Computed values

MoW₂S₆, two-dimensional structure | DFT (PBEsol) | conduction band minimum below the vacuum level 3.98 eV
CuPt₂Al [P3m1, No. 156], at 10 GPa | DFT (PBE) | near-Fermi-level density of states (DOS, window half-width ≈ 0.2 eV) 0.453 states/eV per atom | Fermi-surface average of vF 5.749 10⁵ m/s
AuO₂ [I4₁/amd, No. 141] | r2SCAN meta-GGA | near-Fermi-level density of states (DOS, window half-width ≈ 0.2 eV) 0.329 states/eV per atom
Sr₂HfTaO₆ [P4/mmm, No. 123] | MACE-MPA-0 (machine-learned potential) (remark: without LO-TO splitting) | ω_max(Γ) 681 1/cm
ordered WS₁.₂Se₀.₈ [Cm, No. 8], -0.8% biaxial strain in the (001) plane | r²SCAN+D3(BJ) | calculated minimum vertical band gap 1.541 eV
ordered Mg₀.₅Cd₀.₅ScV [Cmmm, No. 65], +1.6% biaxial strain in the (001) plane | MACE-MPA-0 (machine-learned potential) | E(ε) − E(0) 2.397 meV/atom | avg. in-plane stress (+ = tension) 1.174 GPa
Sr2RhO2S2 [Imm2], +0.75% uniaxial strain along [001] | DFT (PBE) | total magnetic moment per atom 0.12 μB/atom
Ti₂CrSi₆ [C222, No. 21] | DFT (PBE) | V/N 13.4 Å³ per atom
Zr₃Si₃N₈ [R3̄m, No. 166], +1.5% uniaxial strain along [11-20], other dimensions held | DFT (PBEsol) | E(ε) − E(0) 2.407 meV/atom | tension-positive uniaxial stress 4.942 GPa
A15 Nb₃Ga [Pm3̄n, No. 223] | DFT (PBE) | a 5.180 Å | ρ 8.327 g/cc | mean nearest-neighbour (NN) spacing 2.666 Å; vs measured: a = 5.172 Å (A15)
GeSe, two-dimensional structure | GLLB-SC | calculated Eg 1.92 eV
K₂ReCl₃Br₃ [R3m, No. 160] | HSE06@PBE | total magnetic moment per atom 0.33 μB/atom
Ni2AsSb [P-6m2], at 8 GPa | optB88-vdW | calculated Eg 0.00 eV
CsCuSe₂ [Cmcm, No. 63] | DFT (PBEsol) | CBM effective mass 0.49 m₀
Ti₃O₅ [C2/m, No. 12], -0.5% biaxial strain in the (100) plane | r2SCAN meta-GGA (remark: doubtful) | near-Fermi-level density of states (DOS, window half-width ≈ 0.4 eV) 0.379 states/eV per atom
ordered In₀.₂Ga₀.₈P [I4̄, No. 82] | r2SCAN meta-GGA | heat of formation -0.48 eV/atom
Cd₂Ga₂O₅ [P3̄m1, No. 164] | vdW-DF-cx (remark: doubtful: it includes the strain energy of another functional's geometry) | heat of formation -1.51 eV/atom
YScAlN₃ [P3m1, No. 156], +1% biaxial strain in the (0001) plane | DFT (PBEsol) | a 3.212 Å | c-axis length 7.669 Å | ρ 4.916 g/cc | mean nearest-neighbour (NN) spacing 2.223 Å | distance from nitrogen to the closest atom in its first coordination shell 2.156 Å | longest N bond length in the first coordination shell 2.350 Å
Mg₂Cd₃Sn₃O₈ [C2, No. 5] | DFT (PBEsol) | V/N 14.7 Å³ per atom
rhombohedral LaGaO₃ [R3̄c, No. 167], +0.75% uniaxial strain along [0001] | r²SCAN+D4 (remark: doubtful) | orientationally averaged effective hole mass (harmonic average) 1.308 m₀
ordered K₀.₅Rb₀.₅MnF₃ [Fm3̄m, No. 225] | DFT (PBE) | maximum site-projected spin moment 4.155 μB
zincblende BP [F4̄3m, No. 216] | DFT-LDA | average high-frequency dielectric constant 9.162 | polarization-averaged long-wavelength refractive index 3.027 | optical anisotropy Δn (ne − no) 0.000; vs measured: electronic permittivity = 8.6 (zincblende), refractive index = 3.251 (at 500 nm, 298 K)
Al4As3Sb [P3m1] | SevenNet-l3i5+D3(BJ) (machine-learned potential) | heat of formation -0.32 eV/atom
FeSe [P4/nmm, No. 129], +3% uniaxial strain along [110] | DFT-LDA (remark: doubtful) | V/N 17.3 Å³ per atom; vs measured: unstrained FeSe (P4/nmm): volume = 19.68 Å³/atom (293 K, diffraction)
Zr₂VPd₃Si₃ [Amm2, No. 38] | RPBE | near-Fermi-level density of states (DOS, window half-width ≈ 0.2 eV) 0.472 states/eV per atom | spin polarisation in the vicinity of the Fermi level 17.06 % | maximum site-projected spin moment 0.943 μB
TaReS₂Te₂ [P3m1, No. 156] | PET-OMAD-S (machine-learned potential) (remark: doubtful: it includes the strain energy of another functional's geometry) | heat of formation -0.37 eV/atom
SbAlSe₂Te, two-dimensional structure | PET-OMat-S+D3(BJ) (machine-learned potential) | wavenumber of the lowest-lying optical phonon at the Brillouin zone centre (negative if imaginary) 36.30 1/cm
MgCd3O4 [P3m1] | r2SCAN meta-GGA | elastic stiffness coefficient c33 159.8 GPa | elastic stiffness coefficient c44 18.23 GPa
TaMoS₄ [P6̄m2, No. 187], +2% biaxial strain in the (0001) plane, other dimensions held | PBE+D3(BJ) | mean nearest-neighbour (NN) spacing 2.449 Å | distance from tantalum to the closest atom in its first coordination shell 2.465 Å | longest Ta bond length in the first coordination shell 2.465 Å
ordered Ba₀.₅Sr₀.₅ZrO₃ [Fm3̄m, No. 225] | PW91 (remark: doubtful: it includes the strain energy of another functional's geometry) | heat of formation -3.52 eV/atom
PrFe6In3Al [R-3c] | DFT (PBE) | heat of formation 0.28 eV/atom
MgTi₄O₈ [R3̄m, No. 166], +0.8% biaxial strain in the (0001) plane | r2SCAN meta-GGA | near-Fermi-level density of states (DOS, window half-width ≈ 0.4 eV) 0.327 states/eV per atom | E(ε) − E(0) 1.323 meV/atom | avg. in-plane stress (+ = tension) 2.687 GPa